hexagonal RuCo5 intermetallic (space group P-62m, No. 189) | DFT-r2SCAN (remark: doubtful; without LO-TO splitting) | top optical phonon 252 cm⁻¹
rutile tin(IV) oxide, +1.6% [110] uniaxial strain, lateral dimensions fixed | HISS (remark: without LO-TO splitting) | top optical phonon 797 cm⁻¹ [experiment: unstrained SnO2 (rutile, P42/mnm): highest zone-centre phonon 779.2 cm⁻¹ (powder, Raman)]
rhombohedral PbGe2Si5 (space group R3m, No. 160) | SevenNet-l3i5 (machine-learned potential) (remark: without LO-TO splitting) | top optical phonon 429 cm⁻¹
rhombohedral TaMo6 intermetallic (space group R-3m, No. 166), (0001) in-plane biaxial strain of -2% | EAM (force field) (remark: without LO-TO splitting) | top optical phonon 259 cm⁻¹
trigonal Ba3SrNb2O9 (barium strontium niobium oxide) (space group P-3m1, No. 164), (10-10) in-plane biaxial strain of -3% | DFT-r2SCAN (remark: without LO-TO splitting) | top optical phonon 854 cm⁻¹
tetragonal VTaC2 (vanadium tantalum carbide) (space group P4mm, No. 99) | PET-OMAD-S (machine-learned potential) (remark: without LO-TO splitting) | top optical phonon 769 cm⁻¹
C49 hafnium digermanide, (010) in-plane biaxial strain of -3% | MACE-MPA-0 (machine-learned potential) (remark: without LO-TO splitting) | top optical phonon 255 cm⁻¹
trigonal Nb2Ru intermetallic (space group P-3m1, No. 164), under 8 GPa pressure | HISS (remark: without LO-TO splitting) | top optical phonon 278 cm⁻¹
rhombohedral Sc6GaN7 (scandium gallium nitride) (space group R-3, No. 148) | DFT-r2SCAN (remark: without LO-TO splitting) | top optical phonon 610 cm⁻¹
BiSeCl (space group P63mc), on the lattice of BiSeBr | rVV10 (remark: without LO-TO splitting) | top optical phonon 195 cm⁻¹
rhombohedral LaYSbTe (space group R3m, No. 160) | MACE-MPA-0 (machine-learned potential) (remark: without LO-TO splitting) | top optical phonon 145 cm⁻¹
rhombohedral Al5As2Bi3 (space group R3m, No. 160), at the lattice parameters of Al5As2Sb3 | DFT-PBEsol (remark: without LO-TO splitting) | top optical phonon 366 cm⁻¹
monoclinic GeTiO4 (space group P2_1/c, No. 14) | DFT-PBEsol (remark: without LO-TO splitting) | top optical phonon 795 cm⁻¹
trigonal Zr2Se (zirconium selenide) (space group P-3m1, No. 164) | DFT-HSE06 (remark: without LO-TO splitting) | top optical phonon 233 cm⁻¹
rhombohedral Rb2InBiI6 (rubidium indium bismuth iodide) (space group R3, No. 146), under 1 GPa pressure | DFT-PBEsol (remark: without LO-TO splitting) | top optical phonon 117 cm⁻¹
tetragonal CaIrSn3 intermetallic (space group I4mm, No. 107) | DFT-PBEsol (remark: without LO-TO splitting) | top optical phonon 216 cm⁻¹
cubic CaYIr4 intermetallic (space group F-43m, No. 216), (001) in-plane biaxial strain of +1% | DFT-r2SCAN (remark: without LO-TO splitting) | top optical phonon 228 cm⁻¹
Cs2Cd2SSe2 (space group C2/m), -1% biaxial strain in the (100) plane | DFT-r2SCAN (remark: without LO-TO splitting) | top optical phonon 335 cm⁻¹
rhombohedral Pb4CdS4Se (space group R3m, No. 160) | SevenNet-l3i5 (machine-learned potential) (remark: without LO-TO splitting) | top optical phonon 236 cm⁻¹
trigonal AlSi2HS (space group P3m1, No. 156) | rev-vdW-DF2 (remark: without LO-TO splitting) | top optical phonon 2089 cm⁻¹
trigonal YPd2AgGa2 intermetallic (space group P-3m1, No. 164) | DFT-PBEsol (remark: without LO-TO splitting) | top optical phonon 210 cm⁻¹
trigonal Ti3NbAl2 intermetallic (space group P-3m1, No. 164) | DFT-PBEsol (remark: without LO-TO splitting) | top optical phonon 353 cm⁻¹
Heusler TiCu2Al, (001) in-plane biaxial strain of +1.6% | DFT-PBEsol (remark: without LO-TO splitting) | top optical phonon 304 cm⁻¹
Ag2POF5 (space group Imm2), on the lattice of Ag2AsOF5 | DFT-r2SCAN (remark: without LO-TO splitting) | top optical phonon 922 cm⁻¹